Computed values

Calculations on IrAgCu2Al4 (P3m1, #156) with hybrid DFT (HSE06) (remark: doubtful: it includes the strain energy of another functional's geometry) yield an E_f of -0.43 eV/atom.
With GFN1-xTB (tight binding), we obtain for MoRh8 (I4/mmm, #139) ((001)-plane biaxial strain: -2%) a volume of 14.5 Å³ per atom.
With DFT (r2SCAN), we obtain for Sr4Ca2SnGeSe8 (C2/m) a CBM effective mass of 0.32 mₑ.
Calculations on SnI3F (Pnma, #62) (at a pressure of 4.5 GPa) with B3PW91 yield a computed VBM–CBM gap of 1.35 eV.
Calculations on ScTaN2O (P4mm, #99) with DFT (r2SCAN) (remark: doubtful) yield a CBM effective mass of 0.35 mₑ.
Calculations on Ti2Ni7 (C2/m) with DFT-PBEsol yield a volume of 11.5 Å³ per atom.
With EAM (force field), we obtain for CuTa4W5 (P4/mmm, #123) a GH of 100.5 GPa, a Young's modulus (Voigt–Reuss–Hill average) of 264.4 GPa, a c11 of 354.3 GPa, a c12 of 185.9 GPa, a c13 of 184.2 GPa and a c33 of 327.2 GPa.
Calculations on Zr5SSe9 (P3m1) (-3% biaxial strain in the (0001) plane, other dimensions held) with PET-OMat-S+D3(BJ) (machine-learned potential) yield a ΔE vs. the undeformed cell of 18.91 meV/atom and a mean in-plane stress σ∥ (positive = tensile) of -4.427 GPa.
Calculations on ReSTe (F-43m) with DFT (r2SCAN) yield a bulk modulus K of 80 GPa.
Calculations on calcium hydride (CaH2) (Fm-3m, #225) ((001)-plane biaxial strain: -1%) with mBEEF yield a ΔE vs. the undeformed cell of 0.752 meV/atom and a mean in-plane stress σ∥ (positive = tensile) of -1.088 GPa.
Calculations on tetragonal CaTiO3 (I4/mcm) with GLLB-SC (remark: doubtful) yield a CBM effective mass of 0.95 mₑ.
Calculations on Ti4VIn3 (I4/mmm) with SG4 yield a D(E) averaged from about 0.2 eV below to about 0.2 eV above EF of 0.621 states/eV per atom.
Calculations on BiSbO2Se (Cmmm) (-1.5% biaxial strain in the (001) plane) with DFT-PBEsol yield a computed VBM–CBM gap of 0.00 eV.
Calculations on AlSbSe2Te (P3m1, #156) with rev-vdW-DF2 yield a volume of 25.8 Å³ per atom.
Calculations on Li3BrI2 (Imm2) with DFT-PBEsol yield a CBM effective mass of 0.36 mₑ.
With MACE-MPA-0 (machine-learned potential), we obtain for CsScH2P2O8 (P2_1/c, #14) (uniaxial strain ∥ [100]: +1.5%) a volume of 13.7 Å³ per atom. In the lab, unstrained CsScH2P2O8 (P21/c) shows a volume of 12.88 Å³/atom (295 K, diffraction).